{"formula": "CaPbS2", "sg": "R-3m, No. 166", "case": "(11-20) face, slab thickness = 6.1 Å", "xc": "HSE06@PBE", "computed VBM–CBM gap [eV]": 0.98}
{"formula": "B2 CoFe", "case": "(110) face, slab thickness = 8.0 Å", "xc": "revPBE", "remark": "doubtful: it includes the strain energy of another functional's geometry", "E_surf [J/m2]": 2.46}
{"formula": "Cr3Ga", "sg": "Pm-3n, No. 223", "xc": "DFT-PBEsol", "volume [Å³ per atom]": 11.7, "expt.": "volume 12.58 Å³/atom (diffraction)"}
{"formula": "BeO", "sg": "P4_2/mnm, No. 136", "case": "(001) face, slab thickness = 9.4 Å", "xc": "HSEsol", "ionization potential (IP) [eV]": 8.27}
{"formula": "AlCu", "sg": "R-3m, No. 166", "case": "(11-20) face, slab thickness = 5.5 Å", "xc": "DFT-PBEsol", "E_surf [J/m2]": 1.35}
{"formula": "zinc-blende HgSe", "case": "(110) face, slab thickness = 15.5 Å", "xc": "DFT-PBE", "ionization potential (IP) [eV]": 5.29, "expt.": "HgSe (F-43m): ionisation energy 5.8 eV (photoelectric threshold)"}
{"formula": "L12 PtNi3", "sg": "Pm-3m", "case": "(111) surface, 4.2 Å film", "xc": "DFT-PBE", "average nearest-neighbour interatomic distance [Å]": 2.515, "film thickness (nucleus to nucleus) [Å]": 2.123, "min. internuclear distance [Å]": 2.494}
{"formula": "Cu3AgCl4", "sg": "P-43m, No. 215", "xc": "DFT (LDA)", "remark": "doubtful: it includes the strain energy of another functional's geometry", "mixing enthalpy with respect to F-43m CuCl and F-43m AgCl [meV per atom]": 9.238}
{"formula": "greenockite (CdS)", "case": "(11-20) face, slab thickness = 4.2 Å", "xc": "HSE06@PBE", "computed VBM–CBM gap [eV]": 3.23, "expt.": "bulk CdS (P63mc): band gap 2.42 eV"}
{"formula": "zinc-blende HgTe", "xc": "r²SCAN+D3(BJ)", "computed VBM–CBM gap [eV]": 0.00, "expt.": "band gap 0 eV (a semimetal, at an unstated temperature)"}
{"formula": "AgMg3", "sg": "P6_3/mmc, No. 194", "xc": "DFT-PBEsol", "density of states N(E) averaged over approximately EF ± 0.2 eV [states/eV per atom]": 0.324}
{"formula": "Sr2HfSnO6", "sg": "I4/m", "case": "(100) surface, 11.5 Å film", "xc": "DFT-r2SCAN", "E_surf [J/m2]": 1.38}